Calculated properties

crystal	symmetry	case	method	theoretical smallest direct gap [eV]	experimental value
LiNbO3	C2/m	+1% uniaxial strain along [010], other dimensions held	PBE0@PBE	6.428	unstrained LiNbO3 (R3c): smallest direct gap = 4.12 eV (optical absorption)